{"formula": "TaCd₂N₃", "sg": "C2/m, monoclinic", "case": "+2.4% uniaxial strain along [100]", "xc": "PET-OMAD-S (machine-learned potential)", "volume [Å³/atom]": 12.5}
{"formula": "alpha-O", "sg": "C2/m", "case": "at 3 GPa", "xc": "HSE06+D3", "volume [Å³/atom]": 14.2}
{"formula": "Mg3Sc4Al", "sg": "P4/mmm", "xc": "r2SCAN meta-GGA", "volume [Å³/atom]": 22.2}
{"formula": "Co3Pt", "sg": "I4/mmm", "case": "-4.5% uniaxial strain along [001]", "xc": "DFT (PBEsol)", "lattice parameter a [Å]": 3.671, "c [Å]": 13.75, "ρ [g/cm^3]": 13.33, "average nearest-neighbor distance [Å]": 2.514, "shortest bond length from Co to its first coordination sphere [Å]": 2.513, "maximum first-shell Co–neighbour separation r_max [Å]": 2.596}
{"formula": "trirutile Ta₂CuO₆", "xc": "HSE06 hybrid DFT", "calculated Eg [eV]": 2.91, "measured": "Ta2CuO6 (phase not stated): band gap 2.4 eV (approximate)"}
{"formula": "Au₂B", "sg": "Pnnm, orthorhombic", "case": "at 4 GPa", "xc": "DFT (PBEsol)", "volume [Å³/atom]": 14.7}
{"formula": "WMg₃O₆", "sg": "R3, rhombohedral", "xc": "HSE06 hybrid DFT", "calculated Eg [eV]": 4.33}
{"formula": "SrLa3Te4", "sg": "Cmmm", "xc": "HSE06 hybrid DFT", "density of states N(E) averaged over approximately EF ± 0.2 eV [states/eV per atom]": 0.451}
{"formula": "VMnB₆", "sg": "Cm, monoclinic", "xc": "SOGGA", "calculated Eg [eV]": 0.00}
{"formula": "HfCaN₂", "sg": "Imma, orthorhombic", "case": "C2/m order", "xc": "PET-OMat-S (machine-learned potential)", "ΔE relative to the R3̄m configuration [meV atom⁻¹]": 155.8}
{"formula": "La₄AsS₇", "sg": "P4̄m2, tetragonal", "xc": "HISS", "volume [Å³/atom]": 22.7}
{"formula": "SrCaTi4O10", "sg": "P1", "case": "-3% biaxial strain in the (100) plane", "xc": "r2SCAN meta-GGA", "strain energy [meV atom⁻¹]": 16.00, "direction-averaged in-plane stress σip (positive for tension) [GPa]": -6.579}
{"formula": "W₅Al", "sg": "C2/m, monoclinic", "xc": "HSE12s", "density of states N(E) averaged over approximately EF ± 0.2 eV [states/eV per atom]": 0.438}
{"formula": "C10H6S2", "sg": "P-1", "xc": "PET-OMat-S+D3(BJ) (machine-learned potential)", "volume [Å³/atom]": 11.4, "measured": "volume 11.80 Å³/atom (298 K, diffraction)"}
{"formula": "rhombohedral TiBaO₃", "sg": "R3m, rhombohedral", "xc": "PBEsol+U", "remark": "doubtful: it includes the strain energy of another functional's geometry", "energy difference ΔE with respect to the Amm2 phase [meV atom⁻¹]": 0.62}
{"formula": "TaSrH₇", "sg": "P2₁/m, monoclinic", "case": "at 6 GPa", "xc": "r2SCAN meta-GGA", "harmonic mean of the directional hole effective masses [m_e]": 0.924}